DFT results

Compound & Symmetry & lab value & Theory & Volume [Å³/atom] \\
\hline
GaSe & P-6m2 & volume = 24.14 Å³/atom (diffraction) & LDA & 23.5 \\
CaMnPb₂ & I4̄m2, #119 & - & GGA-PBE & 27.0 \\